Simulation summary

CaMgAsO4F (space group C2/c), at 4 GPa; rMS-RPBEl; cell volume per atom: 12.3 Å3/atom [measured: CaMgAsO4F (C2/c) at ambient pressure: volume 12.11 Å³/atom (diffraction)]
Cs2NbOF5 (space group No. 107); MACE-MPA-0 (machine-learned potential); cell volume per atom: 23.6 Å3/atom
B1 niobium carbide; DFT (r2SCAN); cell volume per atom: 11.3 Å3/atom [measured: volume 11.16 Å³/atom (diffraction)]
ScAl3AsS3 (space group No. 71); hybrid DFT (HSE06); cell volume per atom: 18.1 Å3/atom
stannite-type Cu2HgSnSe4; MACE-MPA-0 (machine-learned potential); cell volume per atom: 25.5 Å3/atom [measured: volume 24.25 Å³/atom (diffraction)]
Al3As2Sb (space group No. 156), (0001) in-plane biaxial strain of +2%; PBEsol+D3; cell volume per atom: 25.7 Å3/atom
MgB2C2 (space group Pnnm); CHGNet 0.3.0 (machine-learned potential); cell volume per atom: 9.4 Å3/atom
ZrTiSnSe6 (space group No. 156), +0.5% uniaxial deformation along [0001]; r2SCAN+D3(BJ); cell volume per atom: 24.7 Å3/atom
ZnPb4SSe4 (space group No. 44); HISS; cell volume per atom: 27.3 Å3/atom
ScGaAlN3 (space group P3m1), -1% uniaxial strain along [1-100]; DFT (PBEsol); cell volume per atom: 9.6 Å3/atom
NaBiSSe (space group R3m); DFT (r2SCAN); cell volume per atom: 25.3 Å3/atom
CaAgSCl (space group No. 160); optPBE-vdW; cell volume per atom: 25.3 Å3/atom
HfTiCSb (space group No. 186); r2SCAN+rVV10; cell volume per atom: 16.0 Å3/atom
Y2AgO2 (space group No. 139); DFT (PBEsol); cell volume per atom: 17.7 Å3/atom
In2NAs (space group No. 26); WC; cell volume per atom: 21.4 Å3/atom
Ti2NbMo3N6 (space group No. 146); DFT (PBEsol); cell volume per atom: 9.8 Å3/atom
CaScCu2Pb2 (space group No. 164), (0001) in-plane biaxial strain of +1.5%; DFT-LDA; cell volume per atom: 20.8 Å3/atom
MoCo (space group No. 123); DFT (PBEsol); cell volume per atom: 12.5 Å3/atom
In2AlBAs4 (space group No. 38), external pressure of 2 GPa; optB88-vdW; cell volume per atom: 23.0 Å3/atom
BaMgO2 (space group P4/nmm); PET-OMat-S (machine-learned potential); cell volume per atom: 15.7 Å3/atom
ordered NbAs0.4P0.6 (space group No. 187); hybrid DFT (HSE06); cell volume per atom: 16.3 Å3/atom
SSe2 (space group No. 92); DFT (PBEsol); cell volume per atom: 25.3 Å3/atom
LaNiAl4Ge2 (space group R-3m), -1% biaxial strain in the (0001) plane; HISS+SOC; cell volume per atom: 19.0 Å3/atom
ReRuRhGe (space group F-43m); MACE-MPA-0 (machine-learned potential); cell volume per atom: 14.7 Å3/atom
SrPdSb (space group No. 194); r2SCAN+rVV10; cell volume per atom: 27.1 Å3/atom
La4Mg3Ga (space group No. 166); DFT (r2SCAN); cell volume per atom: 30.1 Å3/atom
Ni2In3Sn (space group Fmm2); DFT (PBEsol); cell volume per atom: 18.1 Å3/atom
KTlPb2Cl6 (space group No. 146); r2SCANh; cell volume per atom: 33.3 Å3/atom
β-cristobalite AlPO4 (space group F-43m); OFR2; cell volume per atom: 17.6 Å3/atom [measured: AlPO4 (P3121): volume 12.89 Å³/atom (diffraction)]
Sc2Ru2Al (space group Immm), +0.8% biaxial strain in the (001) plane; DFT (PBEsol); cell volume per atom: 17.3 Å3/atom
CoSi (cobalt monosilicide) (space group No. 62); optB86b-vdW; cell volume per atom: 11.5 Å3/atom
Au2AgZn (space group No. 123), external pressure of 6 GPa; DFT (PBEsol); cell volume per atom: 15.5 Å3/atom